DFT results

| formula | space group | case | theory | volume [A^3/atom] | observed |
|---|---|---|---|---|---|
| K2Ti5Te8 | No. 6 | - | DFT (r2SCAN) | 28.2 | - |
| Hf2Zr2Mo3Mn5 | No. 166 | - | DFT (r2SCAN) | 17.0 | - |
| Na3NbO4 | I-42m | - | DFT (r2SCAN) | 15.9 | Na3NbO4 (C2/m): volume 12.25 Å³/atom (300 K, diffraction) |
| WBi3 | No. 156 | - | r²SCAN+rVV10 | 30.6 | - |
| CuPtCr3Te4 | No. 156 | - | DFT (r2SCAN) | 24.4 | - |
| YMnSiO5 | No. 15 | - | DFT (r2SCAN) | 11.3 | - |
| In2TeSe5 | No. 1 | - | r²SCAN+rVV10 | 29.4 | - |
| GaAlS3 | No. 160 | no spin | r²SCAN+rVV10 | 18.8 | - |